Simulation summary

According to HSE06@PBE, ordered ZnSe0.5Te0.5 [R3m, #160] has a computed band gap of 1.41 eV. As measured, ZnSe0.5Te0.5 (alloy, F-43m) has a band gap of 2.3 eV.

According to DFT (PBEsol), YSc4AlN6 [Pm, #6] (+3.6% shear strain between [001] and [010]) (remark: doubtful: the gap is so narrow that the bands may be crossed or inverted) has a computed band gap of 0.08 eV.

According to hybrid DFT (HSE06), BaSrPb2O6 [P4mm, #99] has a computed band gap of 0.00 eV.

According to DFT (r2SCAN), Cu3Al [P63/mmc] has a computed band gap of 0.00 eV.

At the hybrid DFT (HSE06) level, Li8SnO6 [R-3, #148] shows a computed band gap of 5.84 eV.

At the hybrid DFT (HSE06) level, SrGa2TiO6 [R32] shows a computed band gap of 3.15 eV.

According to DFT (r2SCAN), a sheet of TiCl2 has a computed band gap of 0.00 eV.

At the GW (G0W0 from LDA) level, 1T-SnSe2 (-1% biaxial strain in the (0001) plane) shows a computed band gap of 0.80 eV. In experiments on unstrained SnSe2 (P-3m1), the band gap is 1.02 eV.

At the r2SCAN+rVV10 level, half-Heusler TaFeSb [F-43m, #216] shows a computed band gap of 1.09 eV. In the lab, it shows a band gap of 0.53 eV (room-temperature FTIR reflectance).

According to DFT (r2SCAN), Ag3Au [Cmmm] (on the lattice of Ag3In) has a computed band gap of 0.00 eV.

According to PBE0@PBE, ordered MoS1.5Se0.5 [P3m1, #156] (-1% uniaxial strain along [0001]) has a computed band gap of 1.75 eV. In the lab, MoS1.5Se0.5 (alloy, P63/mmc) shows an optical gap of 1.79 eV (1 layer, photoluminescence).

At the HSEsol level, wurtzite BN (+3% biaxial strain in the (0001) plane) shows a computed band gap of 6.61 eV. When unstrained BN (phase not stated) is measured, the band gap is 6.4 eV (300 K, indirect).

According to HSE06@PBE, HfO2 [Pbca] (+2.4% biaxial strain in the (001) plane) has a computed band gap of 5.79 eV. Measurements on unstrained HfO2 (monoclinic, P21/c) find a band gap of 5.7 eV.

According to HSE06@PBE, SnS2 [I-42d, #122] (-4.5% biaxial strain in the (100) plane) has a computed band gap of 2.42 eV. As measured, unstrained SnS2 (P-3m1) has a band gap of 2.31 eV.

At the r2SCAN+D3(BJ) level, LiCH3O3 [Pna21] (at 2 GPa) shows a computed band gap of 5.77 eV.

According to GW (G0W0 from LDA), NaI [Fm-3m] (+2.4% biaxial strain in the (001) plane) has a computed band gap of 5.56 eV. In experiments on unstrained NaI (Fm-3m), the band gap is 5.9 eV (at an uncertain temperature).